Calculated properties

- ScInO3 in R3c, under 9 GPa pressure: GGA-PBEsol cell parameter a 5.348 Å, c 14.09 Å, volumetric mass density 5.933 g/cc, average distance from each atom to its closest neighbor 2.043 Å, minimum first-shell distance around Sc 2.030 Å, longest Sc bond length in the first coordination shell 2.158 Å
- Li2FeNiO4 in I-4m2, under biaxial strain of -0.8% in the (110) plane: SevenNet-0 (machine-learned potential) volume 8.9 Å^3/atom
- sinoite (Si2N2O), -2% strain applied along the [100] axis: WC calculated direct gap Eg,dir 5.254 eV
- MoOF2 in P4/mmm, at 3 GPa: DFT-LDA density of states within about 0.2 eV of the Fermi energy 0.677 states/eV per atom, average electron speed at the Fermi level 4.192 10⁵ m/s
- InNiF3 in Pm-3m: PBE+U formation enthalpy -2.13 eV atom⁻¹
- Y2O3 in P21/m, under biaxial strain of +1.5% in the (010) plane, other dimensions fixed: PBE0@PBE calculated direct gap Eg,dir 5.336 eV; vs measured: unstrained Y2O3 (cubic, Ia-3): band gap 5.6 eV
- Ta2MnFe in P4/mmm: GGA-PBE volume 14.3 Å^3/atom
- Ba2PrSbO6 in Fm-3m, under biaxial strain of +2.4% in the (110) plane, other dimensions fixed: GGA-PBEsol average distance from each atom to its closest neighbor 2.262 Å, minimum first-shell distance around Sb 2.035 Å, longest Sb bond length in the first coordination shell 2.052 Å
- MgCdZn2O4 in Amm2, +0.8% strain applied along the [010] axis: GGA-PBEsol volume 13.5 Å^3/atom
- Ba3Ti2SnO9 in Pmm2, +3% strain applied along the [010] axis: rigid-ion Morse (force field) (remark: doubtful) ΔE vs. the undeformed cell 5.609 meV atom⁻¹, applied uniaxial stress (σ > 0 for tension) 4.377 GPa
- IrPtSi4 in R-3m, under 2 GPa pressure: revPBE calculated band gap 0.00 eV
- WCrB8 in C2/m, under biaxial strain of +0.8% in the (010) plane: GGA-PBEsol volume 8.0 Å^3/atom
- Ti3Ni3Ga2B in Amm2: GGA-PBEsol longest Ga bond length in the first coordination shell 2.983 Å
- RuPtNi2Si4 in Pm, +1.5% strain applied along the [100] axis: GGA-PBE volume 13.5 Å^3/atom
- OsPAs in Pmn21, under 4 GPa pressure: GGA-PBE lowest zone-centre optic mode frequency (negative when imaginary) 137.4 cm⁻¹
- BiSBr, free-standing 2D crystal: GGA-PBE hole conductivity effective mass (directional harmonic mean) 0.826 mₑ
- Na2AuCuO4 in Amm2: GGA-PBEsol volume 14.1 Å^3/atom
- Al2PAs in Cm: PBE0 calculated band gap 2.82 eV
- Cs3AuSe in P63/mmc: GGA-PBEsol calculated band gap 1.82 eV
- TiGeSiO6 in P2, -3% strain applied along the [010] axis: GGA-PBEsol volume 16.6 Å^3/atom
- wurtzite CdTe in P63mc, relaxed from Cmc2_1: bond-order (force field) bulk modulus B0 37 GPa; vs measured: CdTe (F-43m): bulk modulus 42.4 GPa
- TaTiGe2Si2 in F222: GGA-PBEsol density of states within about 0.2 eV of the Fermi energy 0.300 states/eV per atom
- CuPt-ordered Ga2AsSb, -2% strain applied along the [1-100] axis: MACE-MPA-0 (machine-learned potential) ΔE vs. the undeformed cell 2.307 meV atom⁻¹, applied uniaxial stress (σ > 0 for tension) -1.368 GPa
- zinc-blende InP in F-43m, -0.75% uniaxial strain along [110]: GW (G0W0@LDA) calculated direct gap Eg,dir 1.148 eV; vs measured: unstrained InP (cubic (-43m), F-43m): band gap 1.35 eV